Ni6CoHf2 in C2/m, monoclinic, (0 0 1) surface, 17.8 Å thick layer / optPBE-vdW (remark: doubtful: it includes the strain energy of another functional's geometry) / γ_surf: 2.28 J m⁻²
AuNi3YB in P-31m, trigonal, B-site Se (SeB), substituted fraction x = 1/6 / r2SCAN meta-GGA / mean density of states in a window of roughly ±0.4 eV centred on E_F: 0.480 states/eV per atom
PdCs2TeO6 in P-3m1, trigonal, (11-20) surface, 6.4 Å thick layer / r2SCAN meta-GGA / γ_surf: 0.27 J m⁻²
Au2MgCa, (10-10)-oriented film, ~9 Å thick, indexed on the ordered crystal's axes, outermost Au replaced by Cu / HSEsol / WF: 3.10 eV
NbInO4 in P2/c, monoclinic, In-site Ag (AgIn), 25% Ag substitution / DD-RSH-CAM / largest local spin magnetic moment μ_spin: 0.944 μB
Al6Ga2As5Sb3 in Cm, monoclinic, neutral Sb antisite on the As site (SbAs) (site 4 of 5), 48-atom supercell, elemental reference states / HSE06 hybrid DFT (remark: doubtful: it includes the strain energy of another functional's geometry) / E_f: 0.63 eV
Sb3AsTe3 in C2/m, monoclinic, neutral Sb antisite on the As site (SbAs), 42-atom supercell, elemental reference states / TM (remark: doubtful: it includes the strain energy of another functional's geometry) / E_f: -0.17 eV
FeNi in P4/nmm, tetragonal, (1 0 0) surface, 3.7 Å thick layer / vdW-DF-cx (remark: doubtful: it includes the strain energy of another functional's geometry) / γ_surf: 3.17 J m⁻²
In3Sc2YN6 in P4mm, tetragonal, neutral vacancy on the Sc sublattice (VSc) (site 1 of 2), 48-atom supercell, elemental reference states / DFT (PBEsol) (remark: doubtful) / E_f: 9.18 eV
BiPd2Sr in R-3m, rhombohedral, Bi-site Mg (MgBi), substituted fraction x = 1/8 / rev-vdW-DF2 (remark: doubtful: it includes the strain energy of another functional's geometry) / ΔE_sub: -0.07 eV
CuAu5, (100)-oriented film, ~10 Å thick, outermost Au replaced by Li / WC (remark: doubtful) / mean density of states in a window of roughly ±0.2 eV centred on E_F: 0.282 states/eV per atom
Sn2Rb4Te9I in P1, triclinic, distant dopant pair / HSE06 hybrid DFT / theoretical maximum bandgap in the neighbourhood of the Fermi energy: 0.882 eV / theoretical E_LUMO − E_HOMO: 0.882 eV
ZnSe in P4/nmm, tetragonal / r2SCAN+rVV10 / Hill shear modulus: 18.63 GPa / isotropic Young's modulus in the Voigt–Reuss–Hill (VRH) scheme: 45.46 GPa / C11: 87.62 GPa / C12: 16.04 GPa / C13: 17.55 GPa / C33: 21.36 GPa; vs experiment: ZnSe (F-43m): shear modulus = 29.1 GPa, Young's modulus = 70.9 GPa
VTi2Ta3C6 in P-1, triclinic, Ta-site W (W_Ta) (site 2 of 2), substituted fraction x = 1/6 / r2SCAN+rVV10+SOC (remark: doubtful: it includes the strain energy of another functional's geometry) / ΔE_sub: 1.64 eV
Co2GaGe in Fm-3m, neutral Ge vacancy, 32-atom cell, from the pure elements / DFT (PBEsol) (remark: doubtful) / E_f: 1.25 eV
CuTiZr2 in P4/mmm, tetragonal, (1 1 0) surface, 10.8 Å thick layer / PBEsol+SOC / WF: 3.87 eV
In3Ga2AlN6 in R3, Si substituting for Ga (site 1 of 2), 1 in 4 / HSE06 hybrid DFT / theoretical maximum bandgap in the neighbourhood of the Fermi energy: 1.280 eV / theoretical E_LUMO − E_HOMO: 0.000 eV
In3Ru2Sc3 in P31m, trigonal, neutral vacancy on the Sc sublattice (VSc), 24-atom supercell, elemental reference states / optPBE-vdW (remark: doubtful: it includes the strain energy of another functional's geometry) / E_f: 2.91 eV
Ir6Zn5Ge in Cmmm, neutral Ge-on-Zn antisite (site 3 of 3), 36-atom cell, from the pure elements / MACE-MPA-0 (machine-learned potential) / E_f: -0.44 eV
θ-TaN in P-6m2, H substituting for N, 5.56% H / MS1 / mean density of states in a window of roughly ±0.4 eV centred on E_F: 0.213 states/eV per atom
ZnMoO4 in P2/c, V substituting for Zn, 1 in 4 / PBEsol+U / net μ_spin per cell: 3 μB / largest local spin magnetic moment μ_spin: 2.364 μB
Ti2Rh in I4/mmm / DFT-LDA / mean density of states in a window of roughly ±0.2 eV centred on E_F: 0.517 states/eV per atom / mean carrier speed at the Fermi energy: 3.856 10⁵ m/s
B1 USb, (0 0 1) surface, 9.1 Å thick layer / PBEsol+SOC / WF: 3.72 eV
La2ScZn in P4mm, (110) surface, 7.5 Å film / r2SCAN meta-GGA / mean distance to the closest neighbouring atom: 3.025 Å / extent of the slab's atomic coordinates along the surface normal: 5.209 Å / min. internuclear distance: 2.731 Å
CaIrSn, (100) film, about 11 Å thick (on the ordered crystal's own axes), with Mg for the outermost Ca / r2SCAN meta-GGA / WF: 4.24 eV
Ca4Zn3Sn in R-3m, Ga substituting for Zn (8-fold site), 1 in 12 / r2SCAN meta-GGA / ΔE_sub: -0.72 eV
W2As3 in C2/m, monoclinic, W-site Li (LiW) (6-fold site), substituted fraction x = 1/12 / HSE03 / mean density of states in a window of roughly ±0.4 eV centred on E_F: 0.287 states/eV per atom
Y2Co3Rh in R-3m / SOGGA11 (remark: not the ground state) / mean density of states in a window of roughly ±0.4 eV centred on E_F: 1.196 states/eV per atom / spin polarization near E_F: -42.52 % / largest local spin magnetic moment μ_spin: 1.238 μB
Ru3Sc3BP2 in P-62m, hexagonal / DFT (PBEsol) / mean density of states in a window of roughly ±0.2 eV centred on E_F: 0.232 states/eV per atom / Hill shear modulus: 117.5 GPa / isotropic Young's modulus in the Voigt–Reuss–Hill (VRH) scheme: 292.6 GPa / C11: 372.5 GPa / C12: 121.6 GPa / C13: 126.5 GPa
GeTiO4 in Pmmm, orthorhombic / RPA@r2SCAN / ΔE_f: -2.52 eV per atom
Sc3Ru2Ga in P4/mmm / PET-OMAD-S (machine-learned potential) / Hill shear modulus: 59.08 GPa / isotropic Young's modulus in the Voigt–Reuss–Hill (VRH) scheme: 151.6 GPa / C11: 221.7 GPa / C12: 68.74 GPa / C13: 76.79 GPa / C33: 168.1 GPa
AgAsS in Pnma, orthorhombic, As-site Se (SeAs), substituted fraction x = 1/8 / r2SCAN meta-GGA / unit-cell edge length a: 11.93 Å / length of lattice vector b: 4.036 Å / c: 5.912 Å / average distance from the dopant site to its nearest neighbor: 2.225 Å / relative change in mean atomic volume: 1.211 %